Simulation summary

With MACE-MPA-0 (machine-learned potential), we obtain for LaPtSbO6 (P312) (+0.8% biaxial strain in the (0001) plane) a volume of 14.4 Å³ per atom. With PBEsol0, we obtain for AgBS2 (C2/c, no. 15) a volume of 19.5 Å³ per atom. Calculations on In3Al2P3As2 (R3m, no. 160) with GFN1-xTB (tight binding) yield a volume of 24.5 Å³ per atom. Calculations on Sn4Te4SeS (P2/m) with LDA yield a volume of 27.5 Å³ per atom. In the lab, SnS (Pnma) shows a volume of 24.54 Å³/atom (diffraction). With rev-vdW-DF2, we obtain for SnS (Cmc2_1, no. 36) a volume of 24.7 Å³ per atom. Experiment gives GeTe (Fm-3m) at ambient pressure a volume of 27.27 Å³/atom (diffraction). Calculations on alpha-GeTe (R3m, no. 160) (at 0.5 GPa) with TPSS yield a volume of 26.3 Å³ per atom. With PBEsol, we obtain for MgZn3Te4 (P-43m, no. 215) (-3% biaxial strain in the (110) plane) a volume of 28.2 Å³ per atom. Calculations on In3Al2AsSb4 (R3m, no. 160) with LDA yield a volume of 30.4 Å³ per atom. Calculations on GeSn2Se2Te (P3m1) with BEEF-vdW yield a volume of 30.1 Å³ per atom. With r2SCAN, we obtain for Ca4PCl5 (C2/m, no. 12) (+1% uniaxial strain along [100]) a volume of 27.7 Å³ per atom. With r2SCAN, we obtain for HfS (P6_3/mmc, no. 194) a volume of 17.0 Å³ per atom. Calculations on SrCuAl3 (Fmm2, no. 42) with SCAN+rVV10 yield a volume of 19.9 Å³ per atom. With AM05, we obtain for Ag4SnSb (P4/mmm, no. 123) (+0.5% biaxial strain in the (110) plane) a volume of 19.5 Å³ per atom. Calculations on SnSiGe2 (R3m) (+3% biaxial strain in the (0001) plane) with GFN1-xTB (tight binding) yield a volume of 26.4 Å³ per atom. In experiments on NiSi (Pnma), the volume is 12.09 Å³/atom (diffraction). With HSE12s, we obtain for NiSi (C2/m, no. 12) a volume of 12.3 Å³ per atom. Calculations on Li4AgCl5 (R-3m) with r2SCAN yield a volume of 17.7 Å³ per atom. Calculations on Cu2CdTiS2Se2 (C2) with PBEsol yield a volume of 21.0 Å³ per atom. Calculations on LaNiSi2 (R-3m, no. 166) with r2SCAN+rVV10 yield a volume of 18.1 Å³ per atom. With SOGGA, we obtain for Ru2CoAl4 (R-3m, no. 166) (+1% uniaxial strain along [11-20]) a volume of 14.0 Å³ per atom. Calculations on Ag2InGaSe2Te2 (C2, no. 5) (+2% biaxial strain in the (001) plane) with r2SCAN+rVV10 yield a volume of 29.4 Å³ per atom. With MS1, we obtain for Sc4As3Te (Cmmm) a volume of 21.9 Å³ per atom. With HSE06, we obtain for BeMg2ZnSeTe3 (Amm2, no. 38) a volume of 27.8 Å³ per atom. With optB86b-vdW, we obtain for Mg2NbPd3 (P4/mmm, no. 123) a volume of 15.8 Å³ per atom. With PET-MAD-S 1.6 (machine-learned potential), we obtain for Ga4SnAs2Se (I-42m, no. 121) a volume of 24.9 Å³ per atom. Calculations on W6MoSn (Pm-3, no. 200) with PBEsol yield a volume of 16.2 Å³ per atom. With MS0, we obtain for Rb2SnHg2Te4 (C2/m, no. 12) a volume of 36.6 Å³ per atom. Calculations on YCo2Si2 (I4/mmm) with r2SCAN yield a volume of 14.4 Å³ per atom. Calculations on MnOsSi4 (P4/mmm, no. 123) with optB86b-vdW yield a volume of 13.9 Å³ per atom. With N12, we obtain for LaNi3Cu2 (P6/mmm, no. 191) a volume of 14.4 Å³ per atom. With PET-OMAD-S (machine-learned potential), we obtain for Zr2VB4 (Immm, no. 71) (+1.2% biaxial strain in the (001) plane) a volume of 11.0 Å³ per atom. Calculations on Sr3Al2SnGe (Imm2) with r2SCAN+SOC yield a volume of 30.1 Å³ per atom. Calculations on AuPt2Zn (I-4m2, no. 119) (-3% biaxial strain in the (001) plane) with vdW-DF3-opt1 yield a volume of 15.1 Å³ per atom.